Simulation summary

## Hf2ZrNbO8 (Pmm2, no. 25), -2% (001) biaxial strain
PBE results
longest O–X distance (X = first-shell neighbor): 2.054 Å
lattice strain perpendicular to the (001) planes: 1.087 %

## NaTi2CAs (P4mm, no. 99), -2.4% [100] uniaxial strain
MACE-MPA-0 (machine-learned potential) results
E_strained − E_unstrained: 2.107 meV atom⁻¹
σ_uniaxial (tensile > 0): -1.359 GPa

## ScPb2NbO6 (Amm2, no. 38), -1% (001) biaxial strain
PBE0 results
remark: doubtful: the step to a band edge, which was taken from another method's bands, may not hold here
calculated energy band gap: 4.46 eV
lab value: unstrained ScPb2NbO6 (alloy, Pm-3m): band gap = 3.2 eV (optical absorption edge)

## GeSi2N4 (P21/m, no. 11), +0.8% (001) biaxial strain
HSE06@PBE results
calculated energy band gap: 4.76 eV

## kalsilite (KAlSiO4) (P63, no. 173)
PBEsol results
mean atomic volume: 14.5 Å³/atom
lab value: volume = 14.35 Å³/atom (diffraction)

## BiOI, 2D form
LDA results
a-axis lattice constant: 3.942 Å
mean nearest-neighbour distance: 2.653 Å
thickness excluding van der Waals radii: 6.054 Å
minimum distance from I to its nearest neighbors: 3.320 Å
longest I–X distance (X = first-shell neighbor): 4.250 Å

## PdGe (P63mc, no. 186), constrained to the PbGe lattice
rev-vdW-DF2 results
average DOS within approximately ±0.2 eV of the Fermi level: 0.585 states/eV per atom

## AlGa2Sb3Te9, 2D form
PBE results
average DOS within approximately ±0.2 eV of the Fermi level: 0.210 states/eV per atom